Computed values

formula & space group & system & functional & volume [Å³ per atom] & expt. \\
\hline
W3MoS3Se5 & P3m1 & under 4.5 GPa pressure & r²SCAN+rVV10 & 18.3 & - \\
CaLaAuIn & F-43m & - & AM05 & 26.5 & - \\
CdIn4P4Se & R3m & - & PBE0+SOC & 26.2 & - \\
VRuCoSi3 & R3m & ε_biax = +1% in the (0001) plane & N12 & 13.9 & - \\
CdCN2 & C2/m & - & MS0 & 13.5 & CdCN2 (R-3m): volume 13.10 Å³/atom (diffraction) \\
CrAl2Ga2 & Fmmm & - & r²SCAN & 17.8 & - \\
Ga3AlP4 & P-4m2 & ε_biax = -1.5% in the (001) plane & GGA-PBEsol & 19.8 & - \\
ReIr5 & Cmmm & +1.5% biaxial strain in the (001) plane & r²SCAN & 14.5 & - \\
Cd3HgS4 & P-43m & - & HSE & 25.7 & - \\
B4P2AsSb & R3m & under 6 GPa pressure & GFN1-xTB (tight binding) & 12.9 & - \\
MgCuAl & Imma & at 20 GPa & r²SCAN+D3(BJ)-ATM & 13.2 & - \\
Mg3Y6Cu2Ni & Cmmm & +0.5% biaxial strain in the (010) plane & GGA-PBEsol & 23.4 & - \\
In3ScAl2Sb6 & Pmm2 & - & r²SCAN & 33.3 & - \\
BaIn2Ga2 & I4/mmm & under 2 GPa pressure & HSEsol+SOC & 24.1 & - \\
VCu & Pmma & - & vdW-DF & 13.1 & - \\
AgScTe2 & P-4m2 & - & PET-OMAD-S (machine-learned potential) & 32.7 & - \\